* EuCl2 (Fm-3m): PBEsol lattice constant a 6.822 Å, density 4.662 g/cm³, mean distance to the nearest neighbour 2.954 Å, mean distance from Cl to its 4 nearest neighbours 2.954 Å; vs experimental value: a = 7.15 Å (cubic high-temperature); EuCl2 (PbCl2 type, Pnma): density = 4.9 g/cm³ (298 K, X-ray diffraction)
* ZnF$_{2}$, (001) film, around 8 angstroms thick, outermost zinc swapped out for magnesium: HSE06@PBE theoretical band gap 6.63 eV
* Si$_{6}$Ge$_{5}$Sn (P3m1, trigonal), neutral Ge antisite on the Si site ($\mathrm{Ge_{Si}}$) (site 2 of 6), calculated in a cell of 36 atoms: GFN1-xTB (tight binding) theoretical gap between filled and empty levels 0.000 eV
* MnTe(110) slab (Fm$\bar{3}$m, cubic), d$_{slab}$ = 5.9 Å: PBEsol (remark: not the ground state) work function 4.09 eV; vs experimental value: MnTe (P63mc): work function = 4.2 eV (film, UPS)
* CeLaFe$_{2}$Si$_{2}$ (P4mm, tetragonal), Ba substitutional on La ($\mathrm{Ba_{La}}$), 1 of 4 replaced: LAK (remark: doubtful: it includes the strain energy of another functional's geometry) substitution energy 1.61 eV
* Na2TeO3 (Pma2): r²SCAN volume 15.9 Å³/atom; vs experimental value: Na2TeO3 (P21/c): volume = 14.67 Å³/atom (diffraction)
* CrB-type ZrNi(110) slab, d$_{slab}$ = 9.3 Å: PBEsol density of states within about 0.2 eV of the Fermi level 0.814 states/eV per atom
* rock salt NbC(001) slab (Fm$\bar{3}$m, cubic), d$_{slab}$ = 11.2 Å: r²SCAN density of states within about 0.2 eV of the Fermi level 0.339 states/eV per atom
* AlB2-type VB2 (P6/mmm), (11-20) surface, 9.0 Å film: optB86b-vdW work function 5.36 eV; vs experimental value: VB2 (P6/mmm): work function = 3.88 eV (probably effective work function, type uncertain, thermionic emission)
* WSSe (P$\bar{3}$m1, trigonal), sheet, 3L: r²SCAN (remark: doubtful) electron affinity 4.31 eV
* Cs$_{2}$S$_{3}$ (Cmc2$_{1}$, orthorhombic): PET-MAD-S 1.6 (machine-learned potential) volume 34.8 Å³/atom; vs experimental value: volume = 34.21 Å³/atom (diffraction)
* stishovite (SiO2) (P42/mnm), (001) surface, 5.4 Å film: PBEsol surface energy 1.29 J/m2; vs experimental value: SiO2 (amorphous): mean surface energy = 0.259 J/m² (296 K, surface in air, HF solution calorimetry)
* CaNi$_{2}$Si$_{2}$(100) slab (I4/mmm, tetragonal), d$_{slab}$ = 3.9 Å: MACE-MPA-0 (machine-learned potential) surface energy 1.24 J/m2
* Ge$_{5}$Si (Cm, monoclinic), with +1% equibiaxial strain applied parallel to (001): PBEsol lattice constant a 6.889 Å, lattice constant b 12.09 Å, lattice constant c 4.036 Å
* In$_{2}$SeS (R3m, rhombohedral), sheet, 3L: PBE0@PBE theoretical band gap 2.09 eV
* Heusler Ni$_{2}$MnSn, Mg substitutional on Mn ($\mathrm{Mg_{Mn}}$), 25% Mg substitution: PBE density of states within about 0.4 eV of the Fermi level 0.587 states/eV per atom, spin polarisation near the Fermi level -17.39 %, net spin moment of the cell 11.59 μB, largest spin moment on one atom 3.418 μB